DFT results

Q: What does rigid-ion Morse (force field) give for GeSi3O8 in P2/m (-1% biaxial strain in the (010) plane)?
A: The volume per atom is 8.5 Å3/atom.

Q: What does PBE give for Ga2AlP3 in I-4m2?
A: The frequency of the lowest Γ-point optical mode (negative values denote imaginary frequencies) is 96.42 cm-1, the mean electronic dielectric constant ε∞ is 9.734 and the long-wavelength index of refraction (isotropic average) is 3.120.

Task: estimate the PBE result for CdPbSe2 in P4mm (at 2 GPa).
Answer: near-Fermi-level density of states (DOS, window half-width ≈ 0.2 eV) 0.179 states/eV per atom and mean magnitude of the group velocity on the Fermi surface 4.821 10⁵ m/s

Q: What does PET-OMAD-S (machine-learned potential) give for tetragonal Li₂O₆SbTa in P4/m?
A: The GH is 96.79 GPa, the Young's modulus (Voigt–Reuss–Hill average) is 240.2 GPa, the C11 is 244.6 GPa, the C12 is 127.5 GPa, the C13 is 51.96 GPa and the C33 is 453.9 GPa.

Task: estimate the LDA result for Ge2Ga2Se5 in P-3m1.
Answer: volume per atom 20.9 Å3/atom

Task: estimate the BLYP result for B3 OZn (remark: without LO-TO splitting).
Answer: highest phonon wavenumber at q = 0 (without LO–TO splitting) 346 cm-1
In the lab, OZn (P63mc) shows a highest zone-centre phonon of 551.7 cm⁻¹ (single crystal, 10 K, inelastic neutron scattering).

Q: What does PBEsol give for tetragonal BaO₆SrTi₂ in P4/mmm (+3% [001] uniaxial strain)?
A: The volume per atom is 12.4 Å3/atom.

Q: What does PBE give for trigonal Ir₂Rh in P3̄m1?
A: The theoretical density is 18.83 g/cm³, the mean nearest-neighbor separation is 2.721 angstrom, the cell parameter a is 2.725 angstrom, the unit-cell edge length c is 6.681 angstrom and the mean bond length between the Ir site and its 12 nearest neighbours is 2.725 angstrom.

Q: What does LDA give for trigonal BaO₉Sr₂Ti₃ in P3̄m1 (remark: doubtful: it includes the strain energy of another functional's geometry)?
A: The formation enthalpy is -3.50 eV per atom.

Q: What does SevenNet-0 (machine-learned potential) give for Ca2PbBr6 in P-3m1?
A: The GH is 8.76 GPa, the Young's modulus (Voigt–Reuss–Hill average) is 24.08 GPa, the C11 is 43.46 GPa, the C12 is 23.19 GPa, the C13 is 29.46 GPa and the C33 is 37.65 GPa.

Q: What does LDA give for Ag2Se in Cmce?
A: The near-Fermi-level density of states (DOS, window half-width ≈ 0.4 eV) is 0.114 states/eV per atom, the GH is 12.26 GPa, the Young's modulus (Voigt–Reuss–Hill average) is 35.05 GPa, the energy difference ΔE with respect to the Cmcm phase is -4.59 meV per atom, the Hill-averaged Poisson ratio is 0.429 and the vL (polycrystal) is 3.377 km s⁻¹.

Task: estimate the SevenNet-l3i5 (machine-learned potential) result for monoclinic AlO₆Rb₆Sc in Cm.
Answer: formation enthalpy -1.96 eV per atom

Q: What does LDA give for monoclinic As₂Cl₂NbV in P2/m (remark: doubtful: it includes the strain energy of another functional's geometry)?
A: The formation enthalpy is -0.72 eV per atom.

Q: What does PBE give for InN (-1.5% equibiaxial strain in (112̄0))?
A: The computed energy gap is 0.00 eV.
As measured, unstrained InN (wurtzite, P63mc) has a band gap of 0.7 eV (298 K, approximate).

Task: estimate the PBE result for TaW4CN4 in P-6m2 (+3% biaxial strain in the (0001) plane, other dimensions held).
Answer: mean nearest-neighbor separation 2.237 angstrom, shortest bond length from Ta to its first coordination sphere 2.266 angstrom and longest Ta–neighbour distance in the first coordination sphere 2.266 angstrom

Task: estimate the rev-vdW-DF2 result for orthorhombic AlAs₂B in Pmma.
Answer: formation enthalpy 0.38 eV per atom